Computed values

GeO2 [Pnma], (100) surface, 7.2 Å film / hybrid DFT (HSE06) / calculated electronic band gap: 4.06 eV; vs experimental value: bulk GeO2 (rutile, P42/mnm): band gap 4.68 eV (10 K, optical absorption)
CaB2C2 [I4/mcm] / hybrid DFT (HSE06) / calculated electronic band gap: 1.03 eV